Simulation summary

| formula | symmetry | system | method | mean atomic volume [Å3/atom] | experimental value |
|---|---|---|---|---|---|
| MgZnS₂ | No. 122 | - | PET-OMAD-S+D3(BJ) (machine-learned potential) | 20.3 | - |
| Sn₂Ge₂Se₃Te | No. 6 | - | r2SCAN+rVV10 | 27.0 | - |
| Bi₂Se₂Te | No. 71 | - | r²SCAN | 34.7 | Bi2Se2Te (R-3m): volume = 29.43 Å³/atom (diffraction) |
| Ni2PtSe6 | R-3 | - | r2SCAN+rVV10 | 18.9 | - |
| wurtsalt ZnZrN₂ | - | biaxial ε∥ = +3%, (0001) plane | LDA | 12.3 | - |
| Cd₂Zn₄SeS₅ | No. 1 | - | PBEsol | 21.4 | - |
| Ca₂GeO₄ | No. 40 | - | SevenNet-l3i5 (machine-learned potential) | 13.9 | Ca2GeO4 (Pnma): volume = 14.46 Å³/atom (295 K, diffraction) |
| MoNiCu | No. 107 | - | PBEsol | 12.3 | - |
| YAg₄In | No. 216 | - | PBEsol | 19.4 | - |
| MgCN₂ | No. 166 | - | BEEF-vdW | 11.2 | - |
| FeNi₂ZnN | No. 123 | - | OFR2 | 10.4 | - |
| CsCl-type InPd | - | - | LDA | 16.6 | - |
| Au4In7Cu | P-43m | - | MS-PBEl | 22.5 | - |
| In5GaAs2Bi4 | C2 | - | r2SCAN+D3(BJ)-ATM+SOC | 33.5 | - |
| GaS | No. 160 | biaxial ε∥ = +3%, (0001) plane | r2SCAN+D3(BJ) | 22.3 | unstrained GaS (P63/mmc): volume = 21.57 Å³/atom (diffraction) |
| Co₂Si | No. 189 | - | r²SCAN | 11.1 | Co2Si (Pnma): volume = 10.89 Å³/atom (diffraction) |
| Ga₂SiS | No. 122 | -1% [100] uniaxial strain | LDA | 20.7 | - |
| SrMg₃S₄ | No. 123 | - | r²SCAN | 20.5 | - |
| cubic BAs | - | -3% [001] uniaxial strain | GFN1-xTB (tight binding) | 12.9 | unstrained BAs (F-43m): volume = 13.63 Å³/atom (diffraction) |
| WMoRh2 | Pmm2 | - | r²SCAN | 14.5 | - |
| Ta2O5 | Pmmn | +3% uniaxial strain along [010] | PET-OMAD-S (machine-learned potential) | 13.9 | unstrained Ta2O5 (Pmmm): volume = 12.73 Å³/atom (diffraction) |
| LaAlSe2 | Pm | - | PET-OMat-S+D3(BJ) (machine-learned potential) | 23.9 | - |
| A15 Nb₃Si | - | - | optB86b-vdW | 16.7 | Nb3Si (Pm-3m): volume = 18.79 Å³/atom (diffraction) |
| InAlP2 | R3m | +2% biaxial strain in the (11-20) plane | GFN1-xTB (tight binding) | 24.5 | - |